Calculated properties

Within GW (G0W0 from PBE), rhombohedral barium metatitanate (-3% uniaxial strain along [0001]) is found to have a theoretical energy gap of 3.4 eV. As measured, BaTiO3 (P4mm) has a band gap of 3.2 eV (undoped). AgCuAl3 (P3m1) was studied in EAM (force field) (remark: without LO-TO splitting), where its highest Γ-point phonon frequency equals 288 1/cm. Within DFT (LDA), K2CuBr4 (P4/mmm) is found to have a formation enthalpy of -1.4 eV per atom. cubic SrMg3O4 (Pm-3m) was studied in DFT (PBEsol), where its volumetric mass density equals 3.927 g cm⁻³, its mean nearest-neighbour distance equals 2.281 Å, its lattice constant a equals 4.562 Å, its average distance between Sr and its 6 nearest neighbours equals 2.281 Å and its average distance between Mg and its 6 nearest neighbours equals 2.281 Å. alpha-GeTe (R3m) (+3% biaxial strain in the (11-20) plane) was studied in DFT (PBEsol), where its minimum optical phonon frequency ω_min at the Γ point (imaginary modes negative) equals 78.86 1/cm. tetragonal HfSiO4 (hafnium(IV) silicate) (I41/amd) was studied in PBE0@PBE, where its theoretical smallest valence-to-conduction band gap at the same k-point equals 8.640 eV. Within HSE06@PBE, caesium silver antimony chloride double perovskite is found to have a theoretical smallest valence-to-conduction band gap at the same k-point of 3.334 eV. Within DFT (PBEsol), Ti2TaNbC4 (P4/mmm) is found to have an average DOS within approximately ±0.2 eV of the Fermi level of 0.311 states/eV per atom, a polycrystalline shear modulus in the Voigt-Reuss-Hill approximation of 222.2 GPa, a Young's modulus E in the Hill approximation of 535.5 GPa, an elastic stiffness constant C11 of 589.3 GPa, an elastic stiffness constant C12 of 200.5 GPa and an elastic stiffness constant C13 of 114.9 GPa. Within PET-OMAD-S (machine-learned potential), anti-CdCl2-type Cs2O (R-3m) (at 1.5 GPa) (remark: without LO-TO splitting) is found to have a highest Γ-point phonon frequency of 287 1/cm. Al (Fm-3m) (-0.8% biaxial strain in the (111) plane) was studied in DFT (PBEsol), where its mean atomic volume equals 16 Å3/atom. Measurements on unstrained Al (Fm-3m) find a volume of 16.41 Å³/atom (diffraction). Within DFT (PBEsol), tetragonal CdZnS2 (P-4m2) is found to have a m_e* of 0.14 m0. Within DFT (PBEsol), B1 titanium(IV) carbide (-0.8% biaxial strain in the (001) plane) is found to have a theoretical energy gap of 0.0 eV.